Computed values

As$_{3}$KSi$_{3}$ [Pbam] by r2SCAN meta-GGA => shear modulus 21 GPa, Young's modulus 51 GPa
Ga27As25N2 [P1] by r2SCAN meta-GGA => volume 21.7 Å³/atom
KGdS4 [P4/nbm], (001) surface by r2SCAN meta-GGA => surface energy 0.41 J/m2
monoclinic AlGaO$_{3}$ by HSE06 hybrid DFT => calculated least direct gap 5.22 eV, density 4.89 g/cm³, energy above competing phases 1 meV/atom; vs measured: AlGaO3 (alloy, R-3c): band gap = 6.45 eV (film, XPS energy-loss onset)
Er3CuAl3Ge2 [P-62m] by phonons alone in r2SCAN, at 300 K => mean free path of electrons at 300 K in r2SCAN 6.3 nm
Nb$_{3}$P$_{2}$ [Pnma] by r2SCAN+rVV10 => shear modulus 96 GPa, Young's modulus 250 GPa
silver aluminum telluride (AgAlTe$_{2}$) [I$\bar{4}$2d] by r2SCAN, of the electrons alone, at long wavelengths => birefringence 0.031, refractive index 2.752
chromium(III) fluoride (CrF$_{3}$) [R$\bar{3}$c] by PBE0 => largest atomic moment 2.42 μB, magnetisation 0.00 T, lead of parallel spins over the best other order -21 meV per magnetic atom; vs measured: ordered moment = 3 μB (for Cr, 4.2 K)
garnet-type Cd$_{3}$Ga$_{2}$Ge$_{3}$O$_{12}$ by r2SCAN meta-GGA => bulk modulus 155 GPa
GeNiO$_{4}$Zn [P4$_{1}$22] by r2SCAN+U => energy of formation -1.74 eV/atom
iron(II) selenate (FeSeO$_{4}$) [Cmcm] by r2SCAN+U => volume 12.6 Å³/atom
Mg5TeSe4 [I-4m2] by r2SCAN+rVV10 => lattice thermal conductivity along a at 300 K by the Boltzmann equation in r2SCAN 13.49 W/(m K), lattice thermal conductivity along b at 300 K by the Boltzmann equation in r2SCAN 13.49 W/(m K), lattice thermal conductivity along c at 300 K by the Boltzmann equation in r2SCAN 7.44 W/(m K), free path beyond which half of the heat is carried at 300 K by the Boltzmann equation in r2SCAN 60.4 nm, mean lattice thermal conductivity with one isotope of each element at 300 K by the Boltzmann equation in r2SCAN 12.27 W/(m K), share of the heat-carrying phonons' scattering that is by four-phonon collisions at 300 K by the Boltzmann equation in r2SCAN 17.0 %